1. orthorhombic Cd$_{2}$BiPS$_{6}$ (Cmc2$_{1}$, No. 36): AK13 theoretical smallest direct gap 1.847 eV
2. monoclinic Hf$_{3}$O$_{5}$ (C2/c, No. 15): hybrid DFT (HSE06) (remark: doubtful) theoretical smallest direct gap 0.344 eV
3. C4H7BrINTe2 (Cc), at 3 GPa: DD-r²SCANH theoretical smallest direct gap 2.993 eV
4. trigonal Pb$_{3}$SeTe$_{2}$ (P$\bar{3}$m1, No. 164): M08-SO theoretical smallest direct gap 2.691 eV
5. monoclinic ordered Al$_{0.25}$Ga$_{0.75}$Te$_{0.75}$Se$_{0.25}$ (Cm, No. 8), -0.5% (001) biaxial strain: r²SCAN+D3(BJ) theoretical smallest direct gap 1.274 eV
6. trigonal CaK$_{2}$Se$_{2}$ (P$\bar{3}$m1, No. 164), +1.6% (10$\bar{1}$0) biaxial strain, out-of-plane dimension fixed: RS-DDH theoretical smallest direct gap 3.440 eV
7. rhombohedral KTlBr$_{2}$ (R$\bar{3}$m, No. 166), at the lattice parameters of KTlI$_{2}$: DFT (r2SCAN) theoretical smallest direct gap 3.775 eV
8. orthorhombic Cd$_{2}$ZnSSe$_{2}$ (Cmc2$_{1}$, No. 36), +1.2% [100] uniaxial strain: TASK theoretical smallest direct gap 2.470 eV
9. SiBr4 (I-43m), at 0.5 GPa: HSE06+D3 theoretical smallest direct gap 5.419 eV, hole mass (harmonic mean over directions) 1.522 m_e
10. monoclinic silica (SiO$_{2}$) (P2$_{1}$/c, No. 14), -2.25% (100) biaxial strain, out-of-plane dimension fixed: DD-RSH-CAM theoretical smallest direct gap 10.98 eV; vs observed: unstrained SiO2 (P42/mnm): optical gap = 8.75 eV (single crystal, 290 K, optical absorption threshold)
11. orthorhombic SeO$_{2}$Cl$_{2}$ (Fdd2, No. 43): DD-RSH-CAM theoretical smallest direct gap 6.247 eV
12. alpha-As2Te3 (C2/m): r²SCAN+D3(BJ) theoretical smallest direct gap 0.640 eV; vs observed: band gap = 1.0 eV (monoclinic, 0 K)